First-principles data

Crystal & Space group & System & experiment & Functional & Remark & Maximum spin magnetic moment on a single atom [μ_B] \\
\hline
H$_2$NiO$_2$ & P-3m1 & - & ordered moment = 2 μB (beta, brucite type, powder, for Ni, neutron diffraction) & DFT-LDA & - & 1.573 \\
Mg$_3$FeSi$_2$O$_8$ & Pmc2$_1$ & - & - & GGA-PBEsol & - & 3.572 \\
rhombohedral Au1 Cr1 S2 & R$\bar{3}$m & (11$\bar{2}$0) surface plane, 7.1 Å film & - & r2SCAN meta-GGA & - & 3.110 \\
ordered GaTe$_{0.25}$Se$_{0.5}$S$_{0.25}$ & P3m1 & neutral Ga-on-S antisite, supercell of 32 atoms & - & PBE+D3(BJ) & - & 0.141 \\
CrBr2 & C2/m & sheet, 2 layers & - & PBE+D3(BJ) & not the ground state & 3.478 \\
thortveitite-type Mn$_2$V$_2$O$_7$ & - & - & Mn2V2O7 (alpha, triclinic, P-1): ordered moment = 5.19 μB (single crystal, for Mn, 4 K, single-crystal neutron diffraction refinement) & GGA-PBE & - & 4.234 \\
HfGeTe$_4$ & Cmc2$_1$ & neutral Ge vacancy, supercell of 36 atoms & - & HSE06 hybrid DFT & - & 0.000 \\
Y$_3$SiN$_4$Br & P-43m & Hf replacing Y, substituted fraction x = 1/12 & - & GGA-PBE & - & 0.160 \\
ScBi2FeO6 & R3 & - & - & GGA-PBE & - & 4.138 \\
Zn$_2$Mn$_3$O$_8$ & P6$_3$mc & - & - & PBE+U & - & 3.129 \\
MnCdV2O7 & C2 & - & - & PBEsol+U & not the ground state & 4.262 \\
CuAlCr$_4$S$_8$ & I-4m2 & - & CuAlCr4S8 (orthorhombic distorted breathing pyrochlore, Imm2): ordered moment = 2.2 μB (for Cr, 2 K, powder neutron diffraction) & r2SCAN+rVV10 & - & 2.758 \\
rhombohedral CrBr$_3$ & - & sheet, layer count 1 & - & vdW-DF2 & - & 3.160 \\
rutile NiF$_2$ & P4$_2$/mnm & - & ordered moment = 2 μB (rutile, for Ni) & SCAN & - & 1.741 \\
CsCl-type HfCo & - & - & - & GGA-PBEsol & not the ground state; doubtful & 0.382 \\
rock-salt MgS & - & neutral Mg vacancy, supercell of 54 atoms & - & PBE0 & - & 0.107 \\